[r2SCAN+rVV10] tetragonal TeY2 in I4/mmm: K0 = 65 GPa
[r2SCAN meta-GGA] orthorhombic O5PTa in Pnma: K0 = 162 GPa
[r2SCAN meta-GGA] tetragonal PPd5Zn in P4/mmm: K0 = 175 GPa
[r2SCAN+rVV10] YPtBi in F-43m: K0 = 101 GPa
[r2SCAN meta-GGA] Ti2FeSi2 in C2/m: K0 = 149 GPa
[r2SCAN meta-GGA] tetragonal Al8Cu4Tb in I4/mmm: K0 = 114 GPa
[r2SCAN meta-GGA] orthorhombic BaSr2Zn4 in Immm: K0 = 28 GPa
[r2SCAN+D4] monoclinic ordered HfSe1.5S1.5 in Pm: K0 = 35 GPa
[r2SCAN+rVV10] orthorhombic NPtTi3 in Cmcm: K0 = 209 GPa
[r2SCAN+rVV10] Zn4B6O13 in I-43m: K0 = 205 GPa; vs observed: bulk modulus = 196 GPa (from ultrasonic elastic constants)
[r2SCAN meta-GGA] orthorhombic Cl5K2Tb in Pnma: K0 = 22 GPa
[r2SCAN+rVV10] monoclinic Ge2MoO5 in P21/c: K0 = 21 GPa
[r2SCAN+U] Mn2O(BO3) in P21/c: K0 = 139 GPa
[r2SCAN meta-GGA] monoclinic Fe5GeRh4 in C2/m: K0 = 202 GPa
[r2SCAN meta-GGA] triclinic O13Sr5Ti5 in P-1: K0 = 140 GPa
[r2SCAN meta-GGA] monoclinic Au5Ba12Ir2 in C2/m: K0 = 21 GPa
[r2SCAN meta-GGA] orthorhombic IrLa4Ni3 in Pmm2: K0 = 63 GPa
[r2SCAN meta-GGA] triclinic Na4O4Ti in P-1: K0 = 58 GPa
[r2SCAN meta-GGA] Sc2Cu3Si in P63/mmc: K0 = 125 GPa
[r2SCAN meta-GGA] tetragonal Er5P4S in I4/m: K0 = 98 GPa
[r2SCAN+rVV10] orthorhombic Hf3N2O3 in Cmcm: K0 = 198 GPa
[r2SCAN meta-GGA] monoclinic AlHgLa in C2/m: K0 = 64 GPa
[r2SCAN+U] trigonal CaCo2F6 in P-31m: K0 = 83 GPa
[r2SCAN meta-GGA] GeMgO3 ilmenite, nonmagnetic calculation: K0 = 190 GPa; vs observed: GeMgO3 (ilmenite, R-3): bulk modulus = 187 GPa (powder, isothermal, K' assumed 4, cubic anvil press XRD)
[r2SCAN+rVV10] Ba2ThS4 in Pbam: K0 = 50 GPa
[r2SCAN meta-GGA] C2N2 in Pbca: K0 = 5 GPa; vs observed: C2N2 (Pnnm): bulk modulus = 365 GPa (single crystal, single-crystal XRD on decompression)
[DFT (PBEsol)] CsCl-type CoGa: K0 = 202 GPa
[r2SCAN+U] cubic BiCu7O12 in Im-3: K0 = 201 GPa
[r2SCAN meta-GGA] cubic Cu3Dy3Sb4 in I-43d: K0 = 84 GPa
[r2SCAN meta-GGA] cubic Ca2H6Ru in Fm-3m: K0 = 61 GPa
[r2SCAN meta-GGA] trigonal P4Pd2Sr3Zn2 in P-3m1: K0 = 77 GPa
[r2SCAN meta-GGA] tetragonal Ba2N2Zn in I4/mmm: K0 = 59 GPa